First-principles data

When InPbTe2 (P4/mmm) (on the lattice of InGeTe2) is calculated with DFT (r2SCAN), the electronic density of states near the Fermi level (within about 0.2 eV) is 0.346 states/eV per atom and the mean Fermi speed is 6.679 10⁵ m/s.
When monoclinic BiSb3S2Se2Te2 (Pm) (-1.2% uniaxial strain along [100]) is calculated with HSE06+D3, the mean atomic volume is 28.8 Å^3/atom.
When Mg2Ta2O7 (C2/m) is calculated with M05-2X, the calculated Eg is 8.95 eV.
We ran MACE-MPA-0 (machine-learned potential) on CoRu2Ni3Si6 (P4mm) and found that its mean atomic volume is 12.2 Å^3/atom.
We ran PET-OMAD-S (machine-learned potential) on rhombohedral GeSi4C2 (R3m) and found that its E_form is 0.28 eV/atom.
We ran hybrid DFT (HSE06) on trigonal B5AlP5As (P3m1) (+3% uniaxial strain along [11-20], other dimensions held) (remark: doubtful) and found that its calculated smallest direct gap is 1.651 eV.
When monoclinic Ni3Fe4Cr (C2) is calculated with DFT (r2SCAN) (remark: doubtful), the E_form is 0.04 eV/atom.
Measurements on unstrained LiLa2RuO6 (P21/c) find an ordered moment of 2.2 μB (for Ru, give or take 0.2, by neutron diffraction). When LiLa2RuO6 (P21/c) (+2.4% biaxial strain in the (001) plane) is calculated with DFT (r2SCAN), the largest local magnetic moment (spin contribution) is 2.024 Bohr magnetons, the median ħω of optical transitions is 6.587 eV, the strain energy is 7.167 meV/atom and the avg. in-plane stress (+ = tension) is 4.029 GPa.
We ran vdW-DF3-opt2 on tetragonal NbTl2Br2I4 (I4/mmm) and found that its electronic density of states near the Fermi level (within about 0.2 eV) is 0.875 states/eV per atom.
We ran DFT-PBEsol on tetragonal ZnCo2Sc3 (P4/mmm) and found that its electronic density of states near the Fermi level (within about 0.2 eV) is 0.554 states/eV per atom, its near-EF spin polarization is 19.74 %, its Voigt–Reuss–Hill shear modulus is 50.99 GPa, its aggregate Young's modulus Y (VRH) is 131.7 GPa, its C11 is 174.6 GPa and its C12 is 61.68 GPa.
We ran DFT (r2SCAN) on orthorhombic Nb2Zr2CN3 (Imm2) (remark: doubtful: it includes the strain energy of another functional's geometry) and found that its E_form is -1.10 eV/atom.
We ran DFT-PBEsol on tetragonal NiAu4 (I4/mmm) and found that its mean atomic volume is 15.6 Å^3/atom.
We ran DFT (r2SCAN) on trigonal YSr2O3 (P-3m1) (P-3m1 order with 33% unlike pairs) and found that its electronic density of states near the Fermi level (within about 0.4 eV) is 0.226 states/eV per atom.
We ran hybrid DFT (HSE06) on hexagonal ZnCN2 (P6_3/mmc) and found that its calculated smallest direct gap is 3.280 eV, its Voigt–Reuss–Hill shear modulus is 31.66 GPa, its aggregate Young's modulus Y (VRH) is 87.24 GPa, its C11 is 150.8 GPa, its C12 is 71.29 GPa and its C13 is 79.42 GPa.
When orthorhombic Al3Fe2Mn (Cmmm) (at 4 GPa) is calculated with WC, the mean atomic volume is 11.7 Å^3/atom.
When PtZn2Si (P63/mmc) is calculated with DFT (LDA), the calculated Eg is 0.00 eV.